{"compound": "BaHfAs2", "space_group": "R-3m", "method": "DFT-PBEsol", "stiffness matrix element C13 [GPa]": 52.34, "stiffness matrix element C33 [GPa]": 133.1, "stiffness matrix element C44 [GPa]": 58.00, "Voigt-Reuss-Hill Poisson ratio ν_VRH": 0.260, "longitudinal wave velocity of the polycrystalline aggregate [km/s]": 4.042, "S-wave velocity of the polycrystalline material [km/s]": 2.303}
{"compound": "Co2MnGe", "space_group": "#139", "method": "DFT-PBEsol", "stiffness matrix element C13 [GPa]": 184.2, "stiffness matrix element C33 [GPa]": 310.4, "stiffness matrix element C44 [GPa]": 144.4, "maximum site-projected spin moment [Bohr magnetons]": 2.984, "Voigt-Reuss-Hill Poisson ratio ν_VRH": 0.302, "longitudinal wave velocity of the polycrystalline aggregate [km/s]": 6.348, "experimental value": "Co2MnGe (Fm-3m): ordered moment 3.25 μB (for Mn, XMCD)"}
{"compound": "Co4PtNi15", "space_group": "P4/mmm", "method": "DFT-PBEsol", "stiffness matrix element C13 [GPa]": 188.2, "stiffness matrix element C33 [GPa]": 317.9, "stiffness matrix element C44 [GPa]": 150.1, "maximum site-projected spin moment [Bohr magnetons]": 1.766, "Voigt-Reuss-Hill Poisson ratio ν_VRH": 0.297}
{"compound": "AcAt3", "space_group": "#176", "method": "DFT-PBEsol", "stiffness matrix element C13 [GPa]": 20.75, "stiffness matrix element C33 [GPa]": 35.17, "stiffness matrix element C44 [GPa]": 18.85, "Voigt-Reuss-Hill Poisson ratio ν_VRH": 0.285, "longitudinal wave velocity of the polycrystalline aggregate [km/s]": 2.139, "S-wave velocity of the polycrystalline material [km/s]": 1.172}
{"compound": "GaIn4P4As", "space_group": "#119", "method": "DFT-PBEsol", "stiffness matrix element C13 [GPa]": 52.44, "stiffness matrix element C33 [GPa]": 97.60, "stiffness matrix element C44 [GPa]": 43.55, "Voigt-Reuss-Hill Poisson ratio ν_VRH": 0.286, "H_V (empirical estimate) [GPa]": 5.060, "longitudinal wave velocity of the polycrystalline aggregate [km/s]": 4.789}
{"compound": "Sn3S4Se2", "space_group": "#156", "method": "DFT (LDA)", "stiffness matrix element C13 [GPa]": 18.43, "stiffness matrix element C33 [GPa]": 30.82, "stiffness matrix element C44 [GPa]": 11.31, "Voigt-Reuss-Hill Poisson ratio ν_VRH": 0.255}
{"compound": "ZnCaPH", "space_group": "#186", "method": "DFT-PBEsol", "stiffness matrix element C13 [GPa]": 30.67, "stiffness matrix element C33 [GPa]": 112.4, "stiffness matrix element C44 [GPa]": 49.25, "Voigt-Reuss-Hill Poisson ratio ν_VRH": 0.197, "longitudinal wave velocity of the polycrystalline aggregate [km/s]": 6.131, "S-wave velocity of the polycrystalline material [km/s]": 3.765}
{"compound": "GaCo4Sc5", "space_group": "#123", "method": "DFT-PBEsol", "stiffness matrix element C13 [GPa]": 85.57, "stiffness matrix element C33 [GPa]": 172.2, "stiffness matrix element C44 [GPa]": 58.49, "maximum site-projected spin moment [Bohr magnetons]": 0.404, "Voigt-Reuss-Hill Poisson ratio ν_VRH": 0.294, "longitudinal wave velocity of the polycrystalline aggregate [km/s]": 5.705}
{"compound": "CoAlF6", "space_group": "R-3", "method": "DFT-PBEsol", "stiffness matrix element C13 [GPa]": 26.90, "stiffness matrix element C33 [GPa]": 129.7, "stiffness matrix element C44 [GPa]": 61.16, "maximum site-projected spin moment [Bohr magnetons]": 3.105, "Voigt-Reuss-Hill Poisson ratio ν_VRH": 0.028, "longitudinal wave velocity of the polycrystalline aggregate [km/s]": 5.104}
{"compound": "SnFe2SrBa2O9", "space_group": "#164", "method": "DFT-PBEsol", "stiffness matrix element C13 [GPa]": 85.03, "stiffness matrix element C33 [GPa]": 289.0, "stiffness matrix element C44 [GPa]": 82.57, "max. Γ phonon freq. (computed cell) [cm-1]": 699.3, "maximum site-projected spin moment [Bohr magnetons]": 3.042, "Voigt-Reuss-Hill Poisson ratio ν_VRH": 0.255}
{"compound": "Zn3Hg2S4Se", "space_group": "#119", "method": "DFT-PBEsol", "stiffness matrix element C13 [GPa]": 58.91, "stiffness matrix element C33 [GPa]": 89.83, "stiffness matrix element C44 [GPa]": 34.15, "Voigt-Reuss-Hill Poisson ratio ν_VRH": 0.341, "longitudinal wave velocity of the polycrystalline aggregate [km/s]": 4.081, "S-wave velocity of the polycrystalline material [km/s]": 2.007}
{"compound": "MoSc2O6", "space_group": "#136", "method": "DFT-PBEsol", "stiffness matrix element C13 [GPa]": 128.8, "stiffness matrix element C33 [GPa]": 408.6, "stiffness matrix element C44 [GPa]": 80.50, "Voigt-Reuss-Hill Poisson ratio ν_VRH": 0.309}
{"compound": "WGaInO6", "space_group": "#113", "method": "DFT-PBEsol", "stiffness matrix element C13 [GPa]": 137.6, "stiffness matrix element C33 [GPa]": 403.3, "stiffness matrix element C44 [GPa]": 76.42, "Voigt-Reuss-Hill Poisson ratio ν_VRH": 0.313, "longitudinal wave velocity of the polycrystalline aggregate [km/s]": 6.417, "S-wave velocity of the polycrystalline material [km/s]": 3.348}
{"compound": "ZnSrO2", "space_group": "#166", "method": "vdW-DF-cx", "stiffness matrix element C13 [GPa]": 57.44, "stiffness matrix element C33 [GPa]": 207.2, "stiffness matrix element C44 [GPa]": 4.46, "Voigt-Reuss-Hill Poisson ratio ν_VRH": 0.403}
{"compound": "CaSr3S4", "space_group": "#123", "method": "DFT-PBEsol", "stiffness matrix element C13 [GPa]": 19.45, "stiffness matrix element C33 [GPa]": 126.3, "stiffness matrix element C44 [GPa]": 27.49, "Voigt-Reuss-Hill Poisson ratio ν_VRH": 0.232, "longitudinal wave velocity of the polycrystalline aggregate [km/s]": 5.421, "S-wave velocity of the polycrystalline material [km/s]": 3.204}
{"compound": "Al2BP2As", "space_group": "P3m1", "method": "DFT-PBEsol", "stiffness matrix element C13 [GPa]": 50.30, "stiffness matrix element C33 [GPa]": 217.6, "stiffness matrix element C44 [GPa]": 45.69, "Voigt-Reuss-Hill Poisson ratio ν_VRH": 0.257, "H_V (empirical estimate) [GPa]": 8.248, "longitudinal wave velocity of the polycrystalline aggregate [km/s]": 7.382}
{"compound": "Zn3Se2Te", "space_group": "#186", "method": "DFT-PBEsol", "stiffness matrix element C13 [GPa]": 34.08, "stiffness matrix element C33 [GPa]": 115.6, "stiffness matrix element C44 [GPa]": 21.47, "Voigt-Reuss-Hill Poisson ratio ν_VRH": 0.307}
{"compound": "Cu3NiCo", "space_group": "#107", "method": "DFT-PBEsol", "stiffness matrix element C13 [GPa]": 157.6, "stiffness matrix element C33 [GPa]": 248.4, "stiffness matrix element C44 [GPa]": 112.6, "maximum site-projected spin moment [Bohr magnetons]": 1.614, "Voigt-Reuss-Hill Poisson ratio ν_VRH": 0.316, "longitudinal wave velocity of the polycrystalline aggregate [km/s]": 5.640}
{"compound": "SrBa2S3", "space_group": "#164", "method": "AM05", "stiffness matrix element C13 [GPa]": 32.62, "stiffness matrix element C33 [GPa]": 74.99, "stiffness matrix element C44 [GPa]": 36.01, "Voigt-Reuss-Hill Poisson ratio ν_VRH": 0.249, "longitudinal wave velocity of the polycrystalline aggregate [km/s]": 4.493, "S-wave velocity of the polycrystalline material [km/s]": 2.597}
{"compound": "Mn2Pt3Ni5", "space_group": "P4/mmm", "method": "DFT-PBEsol", "stiffness matrix element C13 [GPa]": 183.7, "stiffness matrix element C33 [GPa]": 216.2, "stiffness matrix element C44 [GPa]": 118.7, "maximum site-projected spin moment [Bohr magnetons]": 3.251, "Voigt-Reuss-Hill Poisson ratio ν_VRH": 0.340}
{"compound": "AlIn4AgTe8", "space_group": "#111", "method": "DFT-PBEsol", "stiffness matrix element C13 [GPa]": 20.90, "stiffness matrix element C33 [GPa]": 37.00, "stiffness matrix element C44 [GPa]": 18.02, "Voigt-Reuss-Hill Poisson ratio ν_VRH": 0.281}
{"compound": "Al2MnMo3C2", "space_group": "#156", "method": "DFT-PBEsol", "stiffness matrix element C13 [GPa]": 143.2, "stiffness matrix element C33 [GPa]": 344.5, "stiffness matrix element C44 [GPa]": 136.6, "maximum site-projected spin moment [Bohr magnetons]": 1.567, "Voigt-Reuss-Hill Poisson ratio ν_VRH": 0.250, "longitudinal wave velocity of the polycrystalline aggregate [km/s]": 7.188}
{"compound": "Fr5AuBr4", "space_group": "I4/mmm", "method": "DFT-PBEsol", "stiffness matrix element C13 [GPa]": 3.37, "stiffness matrix element C33 [GPa]": 28.71, "stiffness matrix element C44 [GPa]": 2.61, "Voigt-Reuss-Hill Poisson ratio ν_VRH": 0.309, "longitudinal wave velocity of the polycrystalline aggregate [km/s]": 1.839, "S-wave velocity of the polycrystalline material [km/s]": 0.966}
{"compound": "Fe3Co2Ni3", "space_group": "P3m1", "method": "DFT-PBEsol", "stiffness matrix element C13 [GPa]": 88.58, "stiffness matrix element C33 [GPa]": 356.7, "stiffness matrix element C44 [GPa]": 70.16, "maximum site-projected spin moment [Bohr magnetons]": 2.363, "Voigt-Reuss-Hill Poisson ratio ν_VRH": 0.318}
{"compound": "Fe2Co2Ni", "space_group": "I4mm", "method": "DFT-PBEsol", "stiffness matrix element C13 [GPa]": 170.4, "stiffness matrix element C33 [GPa]": 295.3, "stiffness matrix element C44 [GPa]": 127.6, "maximum site-projected spin moment [Bohr magnetons]": 2.477, "Voigt-Reuss-Hill Poisson ratio ν_VRH": 0.318, "longitudinal wave velocity of the polycrystalline aggregate [km/s]": 6.016}
{"compound": "Sc2SbTe", "space_group": "#123", "method": "DFT-PBEsol", "stiffness matrix element C13 [GPa]": 18.80, "stiffness matrix element C33 [GPa]": 181.3, "stiffness matrix element C44 [GPa]": 24.89, "Voigt-Reuss-Hill Poisson ratio ν_VRH": 0.267, "longitudinal wave velocity of the polycrystalline aggregate [km/s]": 4.658, "S-wave velocity of the polycrystalline material [km/s]": 2.628}
{"compound": "CoRuSc6", "space_group": "#139", "method": "DFT-PBEsol", "stiffness matrix element C13 [GPa]": 61.10, "stiffness matrix element C33 [GPa]": 78.01, "stiffness matrix element C44 [GPa]": 39.16, "maximum site-projected spin moment [Bohr magnetons]": 0.258, "Voigt-Reuss-Hill Poisson ratio ν_VRH": 0.329, "longitudinal wave velocity of the polycrystalline aggregate [km/s]": 5.004}
{"compound": "Al3In2Sb5", "space_group": "#119", "method": "DFT-PBEsol", "stiffness matrix element C13 [GPa]": 37.61, "stiffness matrix element C33 [GPa]": 71.10, "stiffness matrix element C44 [GPa]": 32.47, "Voigt-Reuss-Hill Poisson ratio ν_VRH": 0.280, "H_V (empirical estimate) [GPa]": 3.828, "longitudinal wave velocity of the polycrystalline aggregate [km/s]": 4.120}
{"compound": "WIr2Ga", "space_group": "P4/mmm", "method": "DFT-PBEsol", "stiffness matrix element C13 [GPa]": 212.3, "stiffness matrix element C33 [GPa]": 363.9, "stiffness matrix element C44 [GPa]": 126.7, "Voigt-Reuss-Hill Poisson ratio ν_VRH": 0.301, "longitudinal wave velocity of the polycrystalline aggregate [km/s]": 4.990, "S-wave velocity of the polycrystalline material [km/s]": 2.662}
{"compound": "CuTa", "space_group": "#129", "method": "DFT-PBEsol", "stiffness matrix element C13 [GPa]": 156.6, "stiffness matrix element C33 [GPa]": 243.2, "stiffness matrix element C44 [GPa]": 79.56, "Voigt-Reuss-Hill Poisson ratio ν_VRH": 0.395, "longitudinal wave velocity of the polycrystalline aggregate [km/s]": 4.231, "S-wave velocity of the polycrystalline material [km/s]": 1.765}
{"compound": "Zn4FeZr5", "space_group": "#123", "method": "DFT-PBEsol", "stiffness matrix element C13 [GPa]": 104.0, "stiffness matrix element C33 [GPa]": 155.0, "stiffness matrix element C44 [GPa]": 32.13, "maximum site-projected spin moment [Bohr magnetons]": 0.963, "Voigt-Reuss-Hill Poisson ratio ν_VRH": 0.364, "longitudinal wave velocity of the polycrystalline aggregate [km/s]": 4.835}
{"compound": "Al2AsSb", "space_group": "#156", "method": "DFT-PBEsol", "stiffness matrix element C13 [GPa]": 31.36, "stiffness matrix element C33 [GPa]": 126.8, "stiffness matrix element C44 [GPa]": 25.48, "Voigt-Reuss-Hill Poisson ratio ν_VRH": 0.277, "H_V (empirical estimate) [GPa]": 4.815, "longitudinal wave velocity of the polycrystalline aggregate [km/s]": 5.075}